DFT results

When akimotoite (MgSiO₃) in #148 is calculated with DD-RSH-CAM, the computed widest band gap in the vicinity of the Fermi level is 10.49 eV and the computed energy of the lowest unoccupied state relative to the highest occupied state is 10.49 eV. Experiment gives MgSiO3 (enstatite, Pbca) a band gap of 8.8 eV (300 K, normal-incidence specular reflectance).

We ran DD-r²SCANH on Al_As⁰ (site 2 of 2) in ordered AlP₀.₂₅As₀.₇₅ in #121 (64-atom cell) (remark: doubtful) and found that its computed widest band gap in the vicinity of the Fermi level is 0.623 eV and its computed energy of the lowest unoccupied state relative to the highest occupied state is 0.623 eV.

When SnB₂O₃F₂ in #157 is calculated with HISS, the computed widest band gap in the vicinity of the Fermi level is 6.315 eV and the computed energy of the lowest unoccupied state relative to the highest occupied state is 6.315 eV. Experiment gives it a band gap of 5.1 eV (powder, UV-vis reflectance).

We ran DFT-HSE06 on Te_Sb in CdGaSbSe in #160 (1 in 13) and found that its computed widest band gap in the vicinity of the Fermi level is 0.822 eV and its computed energy of the lowest unoccupied state relative to the highest occupied state is 0.000 eV.

We ran DFT-HSE06 on Teᵢ⁰ in K₂Cd₂STe₂ in #12 (28-atom cell) and found that its computed widest band gap in the vicinity of the Fermi level is 1.854 eV and its computed energy of the lowest unoccupied state relative to the highest occupied state is 1.854 eV.

We ran DFT-PBEsol on CaBiO₂I in #107 and found that its computed widest band gap in the vicinity of the Fermi level is 2.029 eV and its computed energy of the lowest unoccupied state relative to the highest occupied state is 2.029 eV.

When Liᵢ⁰ in Sr₂BeP₂ in #36 (30-atom cell) is calculated with DFT-HSE06, the computed widest band gap in the vicinity of the Fermi level is 0.233 eV and the computed energy of the lowest unoccupied state relative to the highest occupied state is 0.000 eV.

When Tl_Ge in PdGeS in #29 (1 in 8) is calculated with DFT-HSE06, the computed widest band gap in the vicinity of the Fermi level is 0.219 eV and the computed energy of the lowest unoccupied state relative to the highest occupied state is 0.000 eV.

When v_I⁰ (site 3 of 3) in ordered Na₀.₈Li₀.₂I in #71 (50-atom cell) is calculated with optPBE-vdW, the computed widest band gap in the vicinity of the Fermi level is 2.727 eV and the computed energy of the lowest unoccupied state relative to the highest occupied state is 0.496 eV.

We ran PBEsol0 on B_N (site 1 of 2) in CoSb2-type IrN₂ (1 in 24) (remark: doubtful: the cell isn't fully relaxed) and found that its computed widest band gap in the vicinity of the Fermi level is 1.503 eV and its computed energy of the lowest unoccupied state relative to the highest occupied state is 1.503 eV.

We ran r²SCAN+D3(BJ) on Se_As in Ba₂MgAs₂ in #72 (1 in 12) and found that its computed widest band gap in the vicinity of the Fermi level is 1.035 eV and its computed energy of the lowest unoccupied state relative to the highest occupied state is 0.000 eV.

We ran DFT-HSE06 on Snᵢ⁰ in YInSnBr₆ in #149 (27-atom cell) and found that its computed widest band gap in the vicinity of the Fermi level is 2.049 eV and its computed energy of the lowest unoccupied state relative to the highest occupied state is 2.049 eV.

We ran DFT-r2SCAN on Ge_Sn in LN-type ZnSnO₃ (1 in 8) and found that its computed widest band gap in the vicinity of the Fermi level is 1.959 eV and its computed energy of the lowest unoccupied state relative to the highest occupied state is 1.959 eV. In the lab, undoped ZnSnO3 (R3c) shows a band gap of 3.4 eV.

We ran HISS on N_O (site 2 of 3) in CsTaP₂O₈ in #12 (1 in 24) and found that its computed widest band gap in the vicinity of the Fermi level is 3.751 eV, its computed energy of the lowest unoccupied state relative to the highest occupied state is 3.751 eV, its cell spin magnetic moment is 1 Bohr magnetons and its maximum atom-resolved spin moment is 0.556 Bohr magnetons.

We ran TPSSh on In₃Ga₅P₇Sb in #6 and found that its computed widest band gap in the vicinity of the Fermi level is 0.206 eV and its computed energy of the lowest unoccupied state relative to the highest occupied state is 0.206 eV.

When S_Cl (2-fold site) in TaOCl₂Br in #12 (1 in 12) is calculated with rVV10 (remark: doubtful), the computed widest band gap in the vicinity of the Fermi level is 1.534 eV.